As measured, CdSb (Pbca) has a volume of 28.46 Å³/atom (diffraction). Within PBEsol, CdSb (Pbca) is found to have a cell volume per atom of 28 Å³/atom. GaScP$_2$ (P4/mmm, No. 123) was studied in PBE, where its cell volume per atom equals 18 Å³/atom. Within rev-vdW-DF2, ordered Sn$_{0.5}$Ge$_{0.5}$Se (Pmc2$_1$, No. 26) is found to have a cell volume per atom of 25 Å³/atom. Within PBE, ordered SnPbSe$_{0.5}$S$_{1.5}$ (P4/mmm, No. 123) is found to have a cell volume per atom of 27 Å³/atom. Within GFN1-xTB (tight binding), ordered AlP$_{0.5}$As$_{0.5}$ (Pmn2$_1$, No. 31) is found to have a cell volume per atom of 21 Å³/atom. Within r²SCAN, Na$_4$MgTe$_2$Cl$_2$ (I4/mmm, No. 139) is found to have a cell volume per atom of 26 Å³/atom. Within PBE+D3, ordered Mg$_{0.2}$Cd$_{0.2}$Zn$_{0.6}$Se (R3m, No. 160) is found to have a cell volume per atom of 25 Å³/atom. Measurements on SrZrO3 (Pnma) find a volume of 13.79 Å³/atom (diffraction). Within PBEsol, tetragonal SrZrO$_3$ (I4/mcm, No. 140) is found to have a cell volume per atom of 14 Å³/atom. Within PET-OMAD-S+D3(BJ) (machine-learned potential), In$_2$GaP$_2$As (Imm2, No. 44) is found to have a cell volume per atom of 24 Å³/atom. Within rev-vdW-DF2, Si3GeCSn (Cm) is found to have a cell volume per atom of 19 Å³/atom. LiFeSTe (P3m1) was studied in LDA, where its cell volume per atom equals 19 Å³/atom. Within MACE-MPA-0 (machine-learned potential), ordered InAs$_{0.25}$P$_{0.75}$ (P$\bar{4}$3m, No. 215) is found to have a cell volume per atom of 27 Å³/atom. ordered W$_{0.25}$Mo$_{0.75}$ (R$\bar{3}$m, No. 166) was studied in PBEsol, where its cell volume per atom equals 15 Å³/atom. ordered Sn$_{0.375}$Ge$_{0.625}$ (R3, No. 146) was studied in SevenNet-0 (machine-learned potential), where its cell volume per atom equals 26 Å³/atom. Within MACE-MPA-0+D3(BJ) (machine-learned potential), ordered In$_{0.5}$Ga$_{0.5}$Se (R3m, No. 160) is found to have a cell volume per atom of 27 Å³/atom. Within CHGNet 0.3.0 (machine-learned potential), Cu$_3$O$_4$ (Fd$\bar{3}$m, No. 227) is found to have a cell volume per atom of 10 Å³/atom.